DFT results

PBE predicts that caesium silver bismuth chloride double perovskite (Fm3̄m) has a mean high-frequency relative permittivity of 3.994, a mean long-wavelength refractive index of 1.998 and an optical birefringence (extraordinary minus ordinary) of 0.000.
Experimentally, unstrained Rb2SnCl6 (Fm-3m) has a refractive index of 1.665 (powder, at 589 nm, grain immersion in white light). r²SCAN predicts that vacancy-ordered double perovskite Rb2SnCl6 (Fm-3m) (+3% uniaxial strain along [110], other dimensions held) has a mean high-frequency relative permittivity of 2.677 and a mean long-wavelength refractive index of 1.636.
In the lab, GaN (zincblende, F-43m) at ambient pressure shows an electronic permittivity of 5.3 (300 K). PBE predicts that zinc-blende gallium mononitride (at p = 1.5 GPa) has a mean high-frequency relative permittivity of 6.066.
PBEsol predicts that SrZrO₃ (strontium zirconium trioxide) (R3m) has a mean high-frequency relative permittivity of 4.585, a mean long-wavelength refractive index of 2.141 and an optical birefringence (extraordinary minus ordinary) of -0.011.
Experimentally, GeO2 (P42/mnm) has an electronic permittivity of 4.4 (along c) and a refractive index of 2.016 (crystalline, 6-coordinated Ge, at 589 nm, mean over crystal directions if anisotropic). PBE gives rutile germanium(IV) oxide (P4₂/mnm) (rutile-type starting structure) a mean high-frequency relative permittivity of 4.360 and a mean long-wavelength refractive index of 2.088.
PBEsol predicts that InAlN2 (R3m) (at 8 GPa) (remark: doubtful) has a mean high-frequency relative permittivity of 6.329 and a mean long-wavelength refractive index of 2.516.
r2SCAN+D3(BJ) predicts that SnSiO4 (Cmmm) (-0.8% biaxial strain in the (100) plane) has a mean high-frequency relative permittivity of 3.829.
PBE predicts that Ca₂N₂Zn (I4/mmm) (-1.2% strain applied along the [110] axis) (remark: doubtful) has a mean high-frequency relative permittivity of 6.324 and a mean long-wavelength refractive index of 2.515.
r²SCAN gives Al₂GaInN₁₂Sc₈ (P1̄) (biaxial ε_∥ = -3%, (001) plane) (remark: doubtful) a mean high-frequency relative permittivity of 8.294 and a mean long-wavelength refractive index of 2.880.
Measurements on SnSe2 (P-3m1) find an electronic permittivity of 10.7 (in the basal plane). PBE+D3(BJ) gives 1T-stannic selenide (remark: doubtful) a mean high-frequency relative permittivity of 13.20.
Measurements on BaZrO3 (Pm-3m) find an electronic permittivity of 4. PBEsol gives cubic barium zirconium oxide (Pm3̄m) a mean high-frequency relative permittivity of 4.941, a mean long-wavelength refractive index of 2.223 and an optical birefringence (extraordinary minus ordinary) of 0.000.
Experiment gives Cu3TaS4 (P-43m) a refractive index of 2.19 (film, at 852 nm, optical interference fringes). r²SCAN gives sulvanite-type copper tantalum sulfide a mean high-frequency relative permittivity of 5.998, a mean long-wavelength refractive index of 2.449 and an optical birefringence (extraordinary minus ordinary) of 0.000.
PBE gives AlN₃ScY (P3m1) a mean high-frequency relative permittivity of 9.447, a mean long-wavelength refractive index of 3.074 and a frequency of the lowest Γ-point optical mode (negative values denote imaginary frequencies) of 141.5 cm⁻¹.
In the lab, ZnTe (F-43m) shows an electronic permittivity of 7.3 (optical dielectric constant). PBEsol gives ZnTe (zinc telluride) (remark: doubtful) a mean high-frequency relative permittivity of 9.059.
In experiments on BP (F-43m), the electronic permittivity is 8.2 (zinc-blende). r2SCAN+D3(BJ)-ATM gives zinc-blende boron monophosphide a mean high-frequency relative permittivity of 8.737.
PBEsol gives AlAsGaP (R3m) (remark: doubtful) a mean high-frequency relative permittivity of 10.50 and a mean long-wavelength refractive index of 3.241.